VWO5 (space group Pmn21), -1.2% biaxial strain in the (001) plane
functional: LDA
density of states within about 0.4 eV of the Fermi energy: 0.250 states/eV per atom
spin polarisation of the electronic states near the Fermi level: 61.20 %
largest atomic spin magnetic moment: 0.711 μ_B

NbWMo2Se8 (space group P-6m2), -1.5% uniaxial strain along [1-100]
functional: GFN1-xTB (tight binding)
remark: doubtful: it relaxed to a cell whose proportions differ from the given one's by over 8%
density of states within about 0.4 eV of the Fermi energy: 0.345 states/eV per atom
strain-induced change in total energy: 1.647 meV per atom
uniaxial normal stress (compression negative): -1.950 GPa

Al8 Cu3 Ru1 (space group #21)
functional: PBE
density of states within about 0.4 eV of the Fermi energy: 0.396 states/eV per atom

Nb4C3Si (space group P63/mmc), -3% uniaxial strain along [0001]
functional: r²SCAN
remark: doubtful
density of states within about 0.4 eV of the Fermi energy: 0.333 states/eV per atom
strain-induced change in total energy: 9.862 meV per atom

HfZrSi2 (space group P21/m)
functional: PBEsol
density of states within about 0.4 eV of the Fermi energy: 0.291 states/eV per atom
energy difference ΔE with respect to the Pmn21 ordered configuration: 0.591 meV per atom

As1 B3 In3 P5 (space group #156), under uniaxial strain of +2% in the [0001] direction
functional: PBE
density of states within about 0.4 eV of the Fermi energy: 0.141 states/eV per atom
strain-induced change in total energy: 4.817 meV per atom
uniaxial normal stress (compression negative): 4.008 GPa

B8 Nb1 Ta1 Ti2 (space group #47), biaxially strained by +3% in the (100) plane, cell otherwise fixed
functional: PBEsol
density of states within about 0.4 eV of the Fermi energy: 0.273 states/eV per atom
strain-induced change in total energy: 32.15 meV per atom
mean in-plane stress σ∥ (positive = tensile): 18.59 GPa

C3 Ge3 Pb1 Si5 (space group #156)
functional: PBEsol
density of states within about 0.4 eV of the Fermi energy: 0.270 states/eV per atom

Na1 O2 V1 (space group #12), biaxial ε∥ = +0.8%, (100) plane
functional: PBEsol
density of states within about 0.4 eV of the Fermi energy: 0.561 states/eV per atom
largest atomic spin magnetic moment: 1.478 μ_B
strain-induced change in total energy: 0.867 meV per atom
mean in-plane stress σ∥ (positive = tensile): 1.993 GPa
experimental value: unstrained Na1 O2 V1 (C2/m): ordered moment = 0.98 μB (powder, for V)

m-Ni₄B₃
functional: WC
density of states within about 0.4 eV of the Fermi energy: 0.445 states/eV per atom

Cr1 N4 Nb1 W2 (space group #156), biaxial ε∥ = +1%, (0001) plane
functional: r2SCAN+SOC
density of states within about 0.4 eV of the Fermi energy: 0.484 states/eV per atom

Co2 Ni1 Si6 (space group #65)
functional: r²SCAN
density of states within about 0.4 eV of the Fermi energy: 0.252 states/eV per atom